Computed values

We ran r²SCAN+U on Sr4Ni3O9 [P321, #150] and found that its calculated density is 5.55 g/cm^3 and its energy relative to competing phases is -5 meV atom⁻¹. We ran DFT (r2SCAN) on a (10-1)-oriented Mg5Pd2Ga5 surface [C2/m, #12] and found that its surface energy γ is 0.84 J/m2. We ran DFT (r2SCAN) on a (210)-oriented Cd3BeTe4 surface [P-43m, #215] and found that its surface energy γ is 0.35 J/m2. When MgCd3Te4 [Amm2] is calculated with r²SCAN+rVV10, the K0 is 42 GPa. We ran r²SCAN+rVV10 on BaGa2SiS6 [P1] and found that its elastic shear modulus is 22 GPa and its Young's modulus is 55 GPa. We ran DFT (r2SCAN) on RbF3 [P212121, #19] and found that its calculated density is 3.27 g/cm^3, its energy relative to competing phases is -16 meV atom⁻¹ and its cohesive energy is 2.41 eV/atom. When ZnMn2S4 [Fd-3m, #227] is calculated with DFT (r2SCAN), the calculated bandgap is 0.00 eV. We ran G0W0 with the Bethe-Salpeter equation (from r²SCAN) on delafossite AgScO2 [R-3m, #166] (remark: estimated for the indirect exciton, with the direct one at 4.02 eV) and found that its calculated optical energy gap from BSE on top of G0W0 is 3.41 eV. As measured, it has an optical gap of 3.8 eV (powder, diffuse reflectance). When HgIn4Te3 [P2/c] is calculated with r²SCAN+rVV10, with independent particles, the extinction coefficient k of the film at 365 nm is 3.18 and the n_film(365 nm) is 1.89. When LiCuAl2Se4 [I-4, #82] is calculated with hybrid DFT (HSE06), the calculated bandgap is 3.01 eV. When Sr2N [R-3m, #166] is calculated with DFT (r2SCAN), the formation enthalpy is -0.68 eV/atom. When HoMgFe2Co2 [Imm2, #44] (double counting: fixed, bands: r2scan, kelvin: 600, wavelength: 5000) is calculated with r²SCAN+DMFT at 600 K with a fixed double counting, paramagnetic, from the conductivity under 0.5 eV, the plasma energy ħω_p from σ1(ω) below 0.5 eV in dynamical mean-field theory is 4.40 eV.